Within r2SCAN meta-GGA, orthorhombic Bi2SiO5 (Cmc2_1) is found to have a total magnetic moment per atom of 0.00 μ_B/atom.
Mo4C (Pmn2_1) was studied in r2SCAN meta-GGA, where its formation energy ΔE_cp relative to the most competing phases equals 91 meV per atom and its density of states at the Fermi level equals 0.60 per eV per atom.
Fe3Sb2O4Br4 (Cmce) was studied in r²SCAN+U+rVV10, where its net magnetic moment per magnetic atom with unconstrained spin directions equals 0.00 Bohr magnetons.
Within r²SCAN+rVV10, chalcopyrite LiInSe2 (I-42d) is found to have a total magnetic moment per atom of 0.00 μ_B/atom.
IrOsTi3 (P4mm) (no spin) was studied in r2SCAN meta-GGA, where its enthalpy of formation equals -0.78 eV atom⁻¹.
Pt2MoTi (Cmcm) was studied in GGA-PBEsol, where its ρ_calc equals 14.85 g/cm³ and its density of states at the Fermi level equals 0.52 per eV per atom.
In6Rb2Cs (I4/mmm) was studied in r2SCAN meta-GGA, where its average volume per atom equals 41.9 Å³/atom.
IrSr2O3 (Immm) was studied in r2SCAN meta-GGA, where its G-modulus equals 68 GPa and its elastic modulus (E) equals 172 GPa.
the ZrO2 (110) surface (Cmcm) was studied in r2SCAN meta-GGA, where its E_vac − E_VBM equals 8.36 eV.
NbLiN2 (R-3m) was studied in SCAN, where its average volume per atom equals 10.3 Å³/atom.
Al2YO3N (Cmcm) was studied in HSE06 hybrid DFT, where its calculated E_g^dir equals 4.02 eV.
Within r2SCAN meta-GGA, pyrite-type RuO2 is found to have a ρ_calc of 7.76 g/cm³, a formation energy ΔE_cp relative to the most competing phases of 74 meV per atom, a cohesive energy (E_coh) of 5.11 eV atom⁻¹ and a density of states at the Fermi level of 0.41 per eV per atom. Experimentally, RuO2 (P42/mnm) has a density of 7.05 g/cm³ and a cohesive energy of 5.02 eV per atom (heats of formation).
CoGeS4 (P1) was studied in r²SCAN+rVV10, where its average volume per atom equals 18.8 Å³/atom.
NiIn2O5 (C2/c) was studied in r²SCAN+U, where its calculated E_g^dir equals 0.97 eV.
Lu2NiO4 (P21) was studied in r²SCAN+U, where its average volume per atom equals 11.7 Å³/atom.
Within r²SCAN+U, Al2VO4 (P21/m) is found to have a total magnetic moment per atom of 0.00 μ_B/atom.
Ba2SrB2O6 (C2/m) was studied in r2SCAN meta-GGA, where its bulk modulus B equals 81 GPa.
Within r2SCAN meta-GGA, Co3Mn (Immm) is found to have a ρ_calc of 8.34 g/cm³, a formation energy ΔE_cp relative to the most competing phases of 6 meV per atom, a cohesive energy (E_coh) of 4.47 eV atom⁻¹ and a density of states at the Fermi level of 0.53 per eV per atom.
ZrFeAl4 (P4/mmm) was studied in the RPA on the volume (on r²SCAN's orbitals), where its RPA equilibrium volume equals 15.91 Å³/atom.
the VS (21-30) surface (P6_3/mmc) was studied in r2SCAN meta-GGA, where its specific surface energy equals 1.43 J/m2.
Within r2SCAN meta-GGA, Fe6SrSb (C2/m) is found to have a maximum local moment m_max of 3.01 Bohr magnetons and a magnitude of the spin polarization at the Fermi level of 59 %.
Within r²SCAN+rVV10, Ag3Co3Sb4 (P3) is found to have an enthalpy of formation of 0.03 eV atom⁻¹.
ZnCdMgO3 (P2_1/m) was studied in r2SCAN meta-GGA, where its total magnetic moment per atom equals 0.00 μ_B/atom.
Within AFQMC on cohesion (against r²SCAN+rVV10), paratellurite (TeO2) is found to have an auxiliary-field quantum Monte Carlo correction to the cohesive energy of -0.19 eV atom⁻¹.
SnBi2S5 (C2/m) was studied in r²SCAN+rVV10, where its total magnetic moment per atom equals 0.00 μ_B/atom.
Within r2SCAN meta-GGA, NbYF6 (C2/m) is found to have a ρ_calc of 4.00 g/cm³ and a cohesive energy (E_coh) of 5.63 eV atom⁻¹.
The (111) surface of Fe3Al (Pm-3n) was studied in r2SCAN meta-GGA, where its work function φ equals 4.21 eV.
BiFeO3 (P63cm) was studied in r²SCAN+rVV10, where its bulk modulus B equals 149 GPa. When BiFeO3 (R3c) is measured, the bulk modulus is 100 GPa (powder, synchrotron XRD in a diamond anvil cell at room temperature).
Within r2SCAN meta-GGA, ReSc2 (R-3m) is found to have an average volume per atom of 20.7 Å³/atom.
Within r²SCAN+rVV10, YPtTiTe5 (C2/m) is found to have an average volume per atom of 28.1 Å³/atom.
BiFeZr (F-43m) was studied in GGA-PBEsol, where its enthalpy of formation equals -0.18 eV atom⁻¹.
HfY2Si (Pbcm) was studied in r2SCAN meta-GGA, where its ρ_calc equals 6.33 g/cm³, its formation energy ΔE_cp relative to the most competing phases equals 64 meV per atom, its cohesive energy (E_coh) equals 5.31 eV atom⁻¹ and its density of states at the Fermi level equals 0.71 per eV per atom.